Calculated properties

Task: estimate the DFT (r2SCAN) result for wollastonite (CaSiO₃) (P1̄) (at 600 K).
Answer: lattice thermal conductivity along the a axis 2.4 W m-1 K-1, b-direction phonon thermal conductivity k_ph 3.5 W m-1 K-1 and lattice thermal conductivity κ_l in the c direction 2.2 W m-1 K-1

Task: estimate the r2SCAN+rVV10 result for Zn₂SnSe₄ (I4̄) (at 300 K).
Answer: lattice thermal conductivity (k_L) 6.2 W m-1 K-1, κ_L (isotopically pure) 6.4 W m-1 K-1, polycrystalline lattice thermal conductivity (100 nm grain size) 3.5 W m-1 K-1, lattice thermal diffusivity (D_lat) 4.0 mm²/s, volumetric specific heat at constant volume 1.57 MJ/(m³ K) and anharmonic linewidth/frequency (heat-capacity-weighted, %) 0.92

Task: estimate the DFT (r2SCAN) result for Ba₂RhO₄ (I4₁/acd) (at 300 K) (remark: metallic, and in good metals electrons carry most of the heat; the lattice part leaves out scattering by electrons, so may be too high).
Answer: lattice thermal conductivity along the a axis 2.8 W m-1 K-1, b-direction phonon thermal conductivity k_ph 2.8 W m-1 K-1 and lattice thermal conductivity κ_l in the c direction 1.6 W m-1 K-1

Task: estimate the DFT (r2SCAN) result for Ga(IO₃)₃ (P6₃) (at 300 K).
Answer: lattice thermal conductivity along the a axis 1.8 W m-1 K-1, b-direction phonon thermal conductivity k_ph 1.8 W m-1 K-1 and lattice thermal conductivity κ_l in the c direction 1.8 W m-1 K-1

Q: What does DFT (r2SCAN) give for MgWO₄ (Pbcn) (at 300 K)?
A: The lattice thermal conductivity (k_L) is 5.6 W m-1 K-1, the κ_L (isotopically pure) is 5.7 W m-1 K-1, the polycrystalline lattice thermal conductivity (100 nm grain size) is 4.0 W m-1 K-1, the lattice thermal diffusivity (D_lat) is 2.1 mm²/s, the volumetric specific heat at constant volume is 2.70 MJ/(m³ K) and the anharmonic linewidth/frequency (heat-capacity-weighted, %) is 1.9.

Task: estimate the DFT (r2SCAN) result for SrHf(BO₃)₂ (R3̄) (at 300 K).
Answer: lattice thermal conductivity along the a axis 5.7 W m-1 K-1, b-direction phonon thermal conductivity k_ph 5.7 W m-1 K-1 and lattice thermal conductivity κ_l in the c direction 3.5 W m-1 K-1

Q: What does DFT (r2SCAN) give for IrBiP (P2₁/c) (at 600 K)?
A: The lattice thermal conductivity (k_L) is 10 W m-1 K-1, the κ_L (isotopically pure) is 10 W m-1 K-1, the polycrystalline lattice thermal conductivity (100 nm grain size) is 5.6 W m-1 K-1, the lattice thermal diffusivity (D_lat) is 5.0 mm²/s, the volumetric specific heat at constant volume is 2.03 MJ/(m³ K) and the anharmonic linewidth/frequency (heat-capacity-weighted, %) is 1.1.

Q: What does DFT (r2SCAN) give for open-framework Si (Si24) (Cmcm) (at 600 K)?
A: The lattice thermal conductivity along the a axis is 39 W m-1 K-1, the b-direction phonon thermal conductivity k_ph is 28 W m-1 K-1 and the lattice thermal conductivity κ_l in the c direction is 15 W m-1 K-1.

Task: estimate the DFT (r2SCAN) result for rhombohedral MoB₂ (at 600 K) (remark: metallic, and in good metals electrons carry most of the heat; by r2SCAN, their part is 74 W/(m K) at 300 K; the lattice part leaves out scattering by electrons, so may be too high).
Answer: lattice thermal conductivity along the a axis 35 W m-1 K-1, b-direction phonon thermal conductivity k_ph 35 W m-1 K-1 and lattice thermal conductivity κ_l in the c direction 28 W m-1 K-1

Task: estimate the r2SCAN+rVV10 result for La₂Br₅ (P2₁/m) (at 300 K).
Answer: lattice thermal conductivity along the a axis 0.99 W m-1 K-1, b-direction phonon thermal conductivity k_ph 2.0 W m-1 K-1 and lattice thermal conductivity κ_l in the c direction 1.3 W m-1 K-1

Q: What does DFT (r2SCAN) give for γ-Ge3N4 (Fd-3m) (at 300 K)?
A: The lattice thermal conductivity (k_L) is 52 W m-1 K-1, the κ_L (isotopically pure) is 56 W m-1 K-1, the polycrystalline lattice thermal conductivity (100 nm grain size) is 17 W m-1 K-1, the lattice thermal diffusivity (D_lat) is 19 mm²/s, the volumetric specific heat at constant volume is 2.79 MJ/(m³ K) and the anharmonic linewidth/frequency (heat-capacity-weighted, %) is 0.74.

Q: What does DFT (r2SCAN) give for Be₂Si₂As₃P (C2) (at 300 K)?
A: The lattice thermal conductivity (k_L) is 91 W m-1 K-1, the κ_L (isotopically pure) is 92 W m-1 K-1, the polycrystalline lattice thermal conductivity (100 nm grain size) is 20 W m-1 K-1, the lattice thermal diffusivity (D_lat) is 50 mm²/s, the volumetric specific heat at constant volume is 1.81 MJ/(m³ K) and the anharmonic linewidth/frequency (heat-capacity-weighted, %) is 0.28.

Task: estimate the r2SCAN+U result for langasite Ba₃Fe₃NbSi₂O₁₄ (at 600 K).
Answer: lattice thermal conductivity (k_L) 1.4 W m-1 K-1, κ_L (isotopically pure) 1.4 W m-1 K-1, polycrystalline lattice thermal conductivity (100 nm grain size) 1.3 W m-1 K-1, lattice thermal diffusivity (D_lat) 0.53 mm²/s, volumetric specific heat at constant volume 2.60 MJ/(m³ K) and anharmonic linewidth/frequency (heat-capacity-weighted, %) 6.9

Q: What does r2SCAN+rVV10 give for K₂LiTiAs₂ (Ibam) (at 600 K)?
A: The lattice thermal conductivity along the a axis is 1.7 W m-1 K-1, the b-direction phonon thermal conductivity k_ph is 0.88 W m-1 K-1 and the lattice thermal conductivity κ_l in the c direction is 2.3 W m-1 K-1.

Q: What does r2SCAN+rVV10 give for Ba₃Si₂P₄ (C2/c) (at 300 K)?
A: The lattice thermal conductivity (k_L) is 1.3 W m-1 K-1, the κ_L (isotopically pure) is 1.3 W m-1 K-1, the polycrystalline lattice thermal conductivity (100 nm grain size) is 0.95 W m-1 K-1, the lattice thermal diffusivity (D_lat) is 1.0 mm²/s, the volumetric specific heat at constant volume is 1.33 MJ/(m³ K) and the anharmonic linewidth/frequency (heat-capacity-weighted, %) is 2.0.

Q: What does DFT (r2SCAN) give for GaNbO₄ (Pnc2) (at 300 K)?
A: The lattice thermal conductivity (k_L) is 5.1 W m-1 K-1, the κ_L (isotopically pure) is 5.1 W m-1 K-1, the polycrystalline lattice thermal conductivity (100 nm grain size) is 3.8 W m-1 K-1, the lattice thermal diffusivity (D_lat) is 1.8 mm²/s, the volumetric specific heat at constant volume is 2.89 MJ/(m³ K) and the anharmonic linewidth/frequency (heat-capacity-weighted, %) is 3.1.

Task: estimate the DFT (r2SCAN) result for sulvanite-type Cu₃VSe₄ (at 300 K).
Answer: lattice thermal conductivity (k_L) 7.1 W m-1 K-1, κ_L (isotopically pure) 7.2 W m-1 K-1, polycrystalline lattice thermal conductivity (100 nm grain size) 3.4 W m-1 K-1, lattice thermal diffusivity (D_lat) 4.0 mm²/s, volumetric specific heat at constant volume 1.78 MJ/(m³ K) and anharmonic linewidth/frequency (heat-capacity-weighted, %) 1.3
Experimentally, it has a thermal conductivity of 4.27 W/(m K) (295 K, laser flash).

Q: What does DFT (r2SCAN) give for CaSn₂O₅ (P1̄) (at 300 K)?
A: The lattice thermal conductivity (k_L) is 3.6 W m-1 K-1, the κ_L (isotopically pure) is 3.6 W m-1 K-1, the polycrystalline lattice thermal conductivity (100 nm grain size) is 2.8 W m-1 K-1, the lattice thermal diffusivity (D_lat) is 1.5 mm²/s, the volumetric specific heat at constant volume is 2.44 MJ/(m³ K) and the anharmonic linewidth/frequency (heat-capacity-weighted, %) is 2.9.

Task: estimate the r2SCAN+U result for LiNbO3-type NiTiO₃ (at 300 K).
Answer: lattice thermal conductivity (k_L) 13 W m-1 K-1, κ_L (isotopically pure) 13 W m-1 K-1, polycrystalline lattice thermal conductivity (100 nm grain size) 8.2 W m-1 K-1, lattice thermal diffusivity (D_lat) 4.3 mm²/s, volumetric specific heat at constant volume 3.10 MJ/(m³ K) and anharmonic linewidth/frequency (heat-capacity-weighted, %) 1.6

Task: estimate the r2SCAN+rVV10 result for AgSn₂As₃ (Cc) (at 600 K) (remark: metallic, and in good metals electrons carry most of the heat; the lattice part leaves out scattering by electrons, so may be too high).
Answer: lattice thermal conductivity along the a axis 1.5 W m-1 K-1, b-direction phonon thermal conductivity k_ph 1.4 W m-1 K-1 and lattice thermal conductivity κ_l in the c direction 1.5 W m-1 K-1

Q: What does r2SCAN+rVV10 give for Ag₃NbTe₂Se₂ (Cmm2) (at 600 K)?
A: The lattice thermal conductivity (k_L) is 0.84 W m-1 K-1, the κ_L (isotopically pure) is 0.84 W m-1 K-1, the polycrystalline lattice thermal conductivity (100 nm grain size) is 0.60 W m-1 K-1, the lattice thermal diffusivity (D_lat) is 0.62 mm²/s, the volumetric specific heat at constant volume is 1.36 MJ/(m³ K) and the anharmonic linewidth/frequency (heat-capacity-weighted, %) is 7.3.

Q: What does r2SCAN+U give for MnSn(PO₄)₂ (P2₁/m) (at 300 K)?
A: The lattice thermal conductivity (k_L) is 5.3 W m-1 K-1, the κ_L (isotopically pure) is 5.3 W m-1 K-1, the polycrystalline lattice thermal conductivity (100 nm grain size) is 3.4 W m-1 K-1, the lattice thermal diffusivity (D_lat) is 2.4 mm²/s, the volumetric specific heat at constant volume is 2.22 MJ/(m³ K) and the anharmonic linewidth/frequency (heat-capacity-weighted, %) is 1.7.

Q: What does r2SCAN+U give for NiCo2SiO4 (Cm) (at 600 K)?
A: The lattice thermal conductivity along the a axis is 3.1 W m-1 K-1, the b-direction phonon thermal conductivity k_ph is 4.8 W m-1 K-1 and the lattice thermal conductivity κ_l in the c direction is 3.3 W m-1 K-1.

Q: What does DFT (r2SCAN) give for PdP3O9 (P-1) (at 300 K)?
A: The lattice thermal conductivity along the a axis is 4.4 W m-1 K-1, the b-direction phonon thermal conductivity k_ph is 4.0 W m-1 K-1 and the lattice thermal conductivity κ_l in the c direction is 5.5 W m-1 K-1.